C5PbSi4 in R3m, #160 (-2.4% isotropic strain within the (0001) plane) was studied in PBE, where its energy difference ΔE with respect to the unstrained lattice equals 20.72 meV/atom and its direction-averaged in-plane stress σ_ip (positive for tension) equals -12.12 GPa. Within LDA, RbGeI3 in Pm-3m is found to have a volume per atom of 38 A^3/atom. Experiment gives it a volume of 43.07 Å³/atom (diffraction). Rb4S4Sn in P-43m, #215 (lattice fixed to that of Cs4SnS4) was studied in LDA, where its ν_H equals 0.263, its longitudinal wave velocity of the polycrystalline aggregate equals 2.477 km/s, its transverse sound velocity v_t of the polycrystalline aggregate equals 1.406 km/s and its elastic Debye temperature θ_D equals 143.3 K. Within SCAN, C3NbSi2 in P3m1, #156 (remark: doubtful: the average over energy may be far from the value at the Fermi level itself, and can even change the other way) is found to have a DOS within ~0.4 eV of E_F of 0.270 states/eV per atom.